In experiments on VN (Fm-3m), a = 4.137 Å (fcc). AM05 gives rock-salt VN in Fm-3m a lattice constant a of 4.067 Å. Measurements on AlVTe2O8 (P21/c) find a volume of 13.05 Å³/atom (298 K, diffraction). B3LYP predicts that AlVTe2O8 in P2_1/c has a volume of 14.3 Å³/atom. As measured, CePO4 (P21/c) has a volume of 12.37 Å³/atom (diffraction). r²SCAN+U predicts that monoclinic cerium phosphate has a volume of 12.6 Å³/atom. When BaMgF4 (Cmc21) is measured, the bulk modulus is 60.65 GPa (orthorhombic, 293 K, adiabatic, Hill average of single-crystal constants, ultrasonic pulse). r²SCAN, Reuss's bound at 300 K predicts that BaMgF4 (barium magnesium fluoride) in Cmc2_1 has a bulk modulus of 56 GPa. optB86b-vdW predicts that sursassite (Mn2Al3Si3O11(OH)3) has a bulk modulus of 139 GPa. As measured, CdSe (hexagonal, P63mc) has a formation enthalpy of -136 kJ/mol. vdW-DF2 gives zinc blende cadmium selenide a formation energy of -0.62 eV/atom. When LaAgSb2 (P4/nmm) is measured, a = 4.39, c = 10.84 Å (tetragonal high-temperature phase). DFT-LDA predicts that LaAgSb2 in P4/nmm has a lattice constant a of 4.344 Å and a lattice constant c of 10.546 Å. In experiments on CoFe2O4 (spinel, Fd-3m), the saturation moment per atom is 0.529 μB (0 K). GGA-PBEsol gives inverse spinel cobalt ferrite in Imma a magnetic moment of 0.43 μB/atom. an optimally tuned hybrid with spin-orbit coupling gives Bi2O2Se (bismuth oxyselenide) in I4/mmm (based on the r2SCAN crystal structure) a calculated band gap of 0.82 eV. In the lab, MnWO4 (P2/c) shows a = 4.83, b = 5.76, c = 4.994 Å (X-ray diffraction, on the paper's own axes). vdW-DF2 predicts that hübnerite (manganese tungstate) has a lattice constant a of 4.848 Å, a lattice constant b of 5.911 Å, a lattice constant c of 5.103 Å and a cell angle β of 90.93 degrees. Measurements on Rb2O (Fm-3m) find a formation enthalpy of -78.9 kcal/mol (marked doubtful in source). r²SCAN gives antifluorite Rb2O in Fm-3m a formation energy of -1.06 eV/atom. PBE+D3 predicts that CaSiN2 (calcium silicon nitride) in Pbca has a formation energy of -1.36 eV/atom.